Zr4O2N3F3 (P1) by GLLB-SC -> calculated excess of the least direct gap over the band gap in GLLB-SC 0.22 eV
Cs7GaP8O24 (P1) by r²SCAN+rVV10 -> formation energy -2.41 eV per atom
B3 aluminum arsenide by DD-r²SCANH with spin-orbit coupling -> excess of the least direct gap over the band gap by DD-r2SCANH 0.86 eV
antimony tribromide (SbBr3) (P63/mcm) by r²SCAN+rVV10 -> quadrupole coupling of ¹²¹Sb 1.49 mm/s
Cu3ZnS8 (R-3) by DFT-r2SCAN -> density 4.30 g/cm³, energy above competing phases 57 meV/atom, cohesive energy 3.32 eV/atom, states at Fermi level 0.46 per eV per atom
lanthanum oxytelluride (La2O2Te) (P-3m1) by r²SCAN+rVV10 -> volume 22.4 Å³ per atom [measured: La2O2Te (I4/mmm): volume = 22.13 Å³/atom (diffraction)]
GeSi2O6 (P21/c) by r²SCAN, Reuss's bound at 300 K -> Reuss bulk modulus at 300 K by r2SCAN 25.8 GPa
Ca4TiN4 (P-1) by r²SCAN with independent particles and HSE06's gap -> electronic permittivity by independent particles 5.55, spread of the onset of absorption between polarisations 0.16 eV, limiting solar efficiency of a film 500 nm thick 5.3 %, absorption coefficient at 589 nm 0.00 per μm
ScCd3 (P63/mmc) by DFT-r2SCAN -> phonon-limited resistivity at 300 K along the best direction in r2SCAN 18.73 μΩ cm, ratio of the highest to the lowest resistivity by direction in r2SCAN 1.02, phonon-limited resistivity at 77 K by Ziman's formula in r2SCAN 3.54 μΩ cm, rise of the phonon-limited resistivity with temperature at 300 K in r2SCAN 0.351 % per K, Drude lifetime of the electrons at 300 K 13.0 fs, plasma energy in r2SCAN 4.47 eV
Ti2CS (P63/mmc) by r²SCAN+rVV10 -> width of the hyperbolic range of photon energy 0.00 eV, chroma C* 12, lightness L* 73, redness a* 1, yellowness b* 12, least plasma energy over polarisations 2.48 eV
SrNb2O6 (Pbcn) by r²SCAN+rVV10 -> formation energy -3.16 eV per atom
VW (P4/nmm) by phonons alone in r²SCAN, at 300 K -> mean free path of electrons at 300 K in r2SCAN 7.6 nm